First-principles data

With DFT (r2SCAN), we obtain for CuAlHfTiO6 [R3] a volume of 10.3 Å³ per atom. With PBE+D3(BJ), we obtain for trigonal ZnAl$_{2}$GeO$_{6}$ [P-3m1] a volume of 10.7 Å³ per atom. With DFT-PBEsol, we obtain for α-silicon nitride [P31c] (-1% biaxial strain in the (0001) plane) a mean electron effective mass of 0.68 electron masses. Experiment gives Si3N4 (amorphous) an electron mass of 0.5 m_e (film, approximate value). With DFT (LDA), we obtain for tetragonal intermetallic Zr$_{2}$Ag [I4/mmm] a lowest optical phonon at the zone centre (negative if imaginary) of 122.3 cm⁻¹. Calculations on monoclinic scandium aluminum nitride Sc$_{4}$AlN$_{5}$ [C2/m] with HSE03 yield a calculated smallest direct gap of 2.207 eV. With GFN1-xTB (tight binding), we obtain for NbSi3C2Ge2 [P3m1] a density of states within about 0.2 eV of the Fermi level of 0.964 states/eV per atom, a shear modulus (Hill average) of 30.43 GPa, a Young's modulus (Hill average) of 82.62 GPa, an elastic constant C11 of 129.6 GPa, an elastic constant C12 of 55.68 GPa and an elastic constant C13 of 85.84 GPa. With DFT-PBEsol, we obtain for orthorhombic cesium lithium germanide Cs$_{3}$LiGe$_{4}$ [Pnma] (remark: doubtful) a mean electron effective mass of 0.62 electron masses. Calculations on orthorhombic intermetallic Fe$_{2}$CoMn [Cmcm] with DFT-PBEsol yield a density of states within about 0.2 eV of the Fermi level of 1.019 states/eV per atom. With PET-MAD-S 1.6+D3(BJ) (machine-learned potential), we obtain for anatase titanium dioxide [I4$_{1}$/amd] a volume of 11.2 Å³ per atom. Experiment gives it a volume of 11.17 Å³/atom (diffraction). With DFT-PBEsol, we obtain for tetragonal MoGeSi [I4mm] (+1.5% uniaxial strain along [001]) a mean transverse strain of -0.283 %. Calculations on monoclinic W$_{4}$SeTe$_{7}$ [Pm] (+4.5% biaxial strain in the (001) plane) with DFT (LDA) yield a density of states within about 0.4 eV of the Fermi level of 0.366 states/eV per atom. Calculations on tetragonal CuInGeS$_{4}$ [I-4] (-1.2% biaxial strain in the (001) plane) with DFT (LDA) yield a mean electron effective mass of 0.19 electron masses. Calculations on tetragonal potassium tantalum niobium oxide K$_{3}$Ta$_{2}$NbO$_{9}$ [P4/mmm] with DFT-PBE (remark: doubtful) yield a hole mass (harmonic mean over directions) of 1.488 m_e. Calculations on monoclinic titanium hafnium molybdenum carbide Ti$_{2}$HfMoC$_{4}$ [C2/m] (-1.2% uniaxial strain along [010]) with DFT-PBEsol yield a density of states within about 0.2 eV of the Fermi level of 0.329 states/eV per atom, an energy relative to the unstrained cell of 2.353 meV/atom and a uniaxial stress, positive in tension of -5.786 GPa. With PBE+D3(BJ), we obtain for monoclinic Al$_{7}$P$_{4}$As$_{2}$Sb [Cm] (remark: doubtful) a mean electron effective mass of 0.32 electron masses. Calculations on rhombohedral InSbNi$_{2}$O$_{6}$ [R3] (-1% biaxial strain in the (0001) plane) with DFT-PBEsol yield a strain normal to the (0001) plane of 1.167 %. Calculations on orthorhombic TiSO$_{5}$ [Pnma] (at 4.5 GPa) with MACE-MPA-0+D3(BJ) (machine-learned potential) yield a volume of 13.3 Å³ per atom. In experiments on TiSO5 (Pnma) at ambient pressure, the volume is 12.95 Å³/atom (298 K, diffraction). With DFT-PBEsol, we obtain for a 2D form of Sb$_{2}$SeTe$_{2}$ (-3% biaxial strain in its plane) a mean distance to the nearest neighbour of 2.909 Å, a height between the outermost atoms of 7.444 Å, a shortest distance from Sb to its first shell of neighbours of 2.775 Å and a longest distance from Sb to its first shell of neighbours of 3.113 Å. With DFT (LDA), we obtain for orthorhombic SiSn [Pmma] (-0.8% biaxial strain in the (001) plane) (remark: without LO-TO splitting) a highest zone-center phonon frequency of 422 cm⁻¹. Calculations on HfSiO4 [P-6m2] (-1% biaxial strain in the (10-10) plane) with DFT-PBEsol yield an energy relative to the unstrained cell of 1.584 meV/atom and a mean in-plane stress, positive in tension of -1.086 GPa. Calculations on cubic BST50 (BaSrTi$_{2}$O$_{6}$) [Fm-3m] (-0.75% uniaxial strain along [111]) with DFT-PBE yield a calculated band gap of 1.80 eV. Experimentally, BaSrTi2O6 (alloy, Pm-3m) has a band gap of 3.46 eV (film, optical absorption edge). With DFT-PBEsol, we obtain for orthorhombic SbGa$_{2}$P$_{3}$ [Imm2] a density of 4.595 g/cm³, a mean distance to the nearest neighbour of 2.416 Å, a lattice constant a of 3.835 Å, a lattice constant b of 13.91 Å, a lattice constant c of 4.798 Å and a mean distance from the Sb site to its 4 nearest neighbours of 2.627 Å. With DFT-PBE, we obtain for Cs2TiWCl6 [P-3m1] a formation energy of -1.33 eV per atom. With DFT (LDA), we obtain for ZnBC [P-6m2] a density of states within about 0.2 eV of the Fermi level of 0.262 states/eV per atom and a mean Fermi velocity of 9.572 10⁵ m/s.